tetragonal Pd8 W1 (space group #139) was studied in LDA (remark: doubtful: it includes the strain energy of another functional's geometry), where its formation enthalpy equals -0.13 eV per atom.
PtSn4-type IrSn$_{4}$ (+1% uniaxial strain along [001]) was studied in PBEsol, where its σ$_{uniaxial}$ (tensile > 0) equals 1.228 GPa.
monoclinic Al1 Ge2 O7 Sc1 (space group #5) was studied in r2SCAN, where its electron effective mass m* equals 0.44 mₑ.
Within r2SCAN, trigonal As2 Li3 Lu1 (space group #164) is found to have a volume per atom of 16.8 Å³ per atom.
Within PBEsol, cubic ordered Cs$_{0.25}$Li$_{0.75}$TaO$_{3}$ (space group #204) is found to have a volume per atom of 11.5 Å³ per atom.
Within PBEsol, monoclinic ordered Rb$_{2}$Zn$_{0.5}$Cd$_{0.5}$Ge$_{0.5}$Sn$_{0.5}$ (space group #8) (Cm order with 100% unlike pairs) is found to have a volume per atom of 37.0 Å³ per atom.
monoclinic C6 N6 O3 (space group #14) (at 6 GPa) was studied in HSE06+D3(BJ), where its volume per atom equals 10.4 Å³ per atom. In experiments on C6 N6 O3 (P21/c) at ambient pressure, the volume is 13.90 Å³/atom (293 K, diffraction).
Within SCAN+rVV10, C18H14O2Se2 (space group P-1) is found to have a calculated band gap of 0.76 eV.